DFT results

ScPt₂Ga in Cmcm
functional: r²SCAN
formation energy from the elements: -1.11 eV atom⁻¹

D023 Pd₃In, -0.5% biaxial strain parallel to (110)
functional: PET-OMAD-S (machine-learned potential)
average volume per atom: 15.6 Å3/atom

Co₃Ge in Cmcm, FM
functional: SOGGA11
electronic DOS in a window of about ±0.2 eV centered on the Fermi energy: 0.781 states/eV per atom
spin polarization around the Fermi energy: -31.24 %
highest spin moment of any atom: 1.613 μB

Mg₄AgAl₃ in P4/mmm
functional: GGA-PBEsol
K0: 60 GPa

Al₈PAs₅Sb₂ in R3m, -1% biaxial strain parallel to (11-20)
functional: GGA-PBEsol
remark: doubtful: the gap is so narrow that the bands may be inverted
electron band mass: 0.35 m_0

tin(II) sulfide in Imm2, -1% uniaxial deformation along [001]
functional: rev-vdW-DF2
E_strained − E_unstrained: 0.480 meV per atom
σ (uniaxial, tension positive): -0.604 GPa

Ti₂Zr₂O in P4/mmm, constrained to the Hf₂Zr₂O lattice
functional: r²SCAN
K0: 95 GPa

YBrClI in P-1
functional: r²SCAN
average volume per atom: 32.7 Å3/atom

VPd2Au in R-3m
functional: PET-MAD-S 1.6 (machine-learned potential)
formation energy from the elements: -0.11 eV atom⁻¹

CoAg₆Cu₅ in Immm
functional: r²SCAN
formation energy from the elements: 0.18 eV atom⁻¹

9R copper
functional: GGA-PBEsol
electronic DOS in a window of about ±0.2 eV centered on the Fermi energy: 0.305 states/eV per atom
⟨vF⟩: 10.14 10⁵ m/s

Pt₂GeSi in P4/nmm
functional: mBEEF
average volume per atom: 14.8 Å3/atom

Cs₂SrSnGeTe₄ in Cm, constrained to the Cs₂SrSnGeSe₄ lattice
functional: evGW0@r2SCAN
computed band gap: 1.56 eV

Fe₂Mg₂OTe₃ in P-4m2, moments alternating up-down-up-down
functional: GGA-PBEsol
mean distance to the closest neighbouring atom: 2.351 angstrom

WMoCo₆ in P-6m2
functional: MACE-MPA-0 (machine-learned potential)
formation energy from the elements: -0.06 eV atom⁻¹

BaSrCa₂Zn₄Ge₄ in C2/m
functional: PET-MAD-S 1.6 (machine-learned potential)
average volume per atom: 23.7 Å3/atom

La4Al3In in C2/m
functional: HSE
Debye temperature ΘD from the average sound velocity: 274.0 K

Ca3Mn2N4 in C2/m, spins ferromagnetic
functional: r²SCAN
remark: doubtful: it includes the strain energy of another functional's geometry
formation energy from the elements: -0.81 eV atom⁻¹

CaSnS₂ in P4/nmm, initial space group P21/m
functional: GGA-PBEsol
VRH shear modulus G: 31.99 GPa
Hill-averaged Young's modulus: 81.49 GPa
elastic stiffness c11: 108.9 GPa
elastic stiffness c12: 55.37 GPa
elastic stiffness c13: 19.53 GPa

TiMnIrRu in P4₂/mmc
functional: HSE
formation energy from the elements: -0.71 eV atom⁻¹

Ga₄Al₄TeSe₇ in P3m1, -1.5% biaxial strain parallel to (0001)
functional: rev-vdW-DF2
electron band mass: 0.53 m_0

LaGaH₄F₂ in I4/mmm
functional: HSE06+BSE
remark: doubtful
electron–hole binding energy of the lowest direct excitonic state: 1.295 eV
excitation energy of the lowest-lying bright excitonic state: 2.706 eV

VHfCN in R3m
functional: SCAN
electronic DOS in a window of about ±0.2 eV centered on the Fermi energy: 0.438 states/eV per atom
⟨vF⟩: 4.118 10⁵ m/s

Sc₅Ge₃ in P6₃/mcm, +2.4% uniaxial deformation along [1-100]
functional: MS1
computed band gap: 0.00 eV

Ni₃Sb in I4/mmm
functional: r²SCAN
average volume per atom: 12.6 Å3/atom
measured: Ni3Sb (Pmmn): volume = 13.02 Å³/atom (diffraction)

MgRh₂CoC in P4/mmm
functional: MS-B86bl
total magnetic moment per atom: 0.22 μB/atom

Au2GaSn2 in Cmc21
functional: r²SCAN
Debye temperature ΘD from the average sound velocity: 177.1 K

Mg₃Zn₃SeTe₅ in P3m1
functional: PET-MAD-S 1.6 (machine-learned potential)
formation energy from the elements: -0.84 eV atom⁻¹

Pb₂SnZnS₄ in P4/mmm
functional: HSE
computed smallest direct gap: 0.543 eV
median photon energy hν for optical transitions: 3.278 eV

FeB-type MnB in Pnma, +0.75% biaxial strain in the (010) plane
functional: GGA-PBEsol
total magnetic moment per atom: 0.89 μB/atom
measured: unstrained MnB (Pnma): saturation moment per atom = 0.96 μB (extrapolated to 0 K)

TiPt₇ in I4/mmm, -0.5% biaxial strain parallel to (001)
functional: GGA-PBEsol
electronic DOS in a window of about ±0.2 eV centered on the Fermi energy: 0.932 states/eV per atom
E_strained − E_unstrained: 1.134 meV per atom
average in-plane stress (tensile positive): -1.816 GPa

Na₂HgSiSSe₃ in Cm, constrained to the Ag₂HgSiSSe₃ lattice
functional: LDA
computed smallest direct gap: 1.081 eV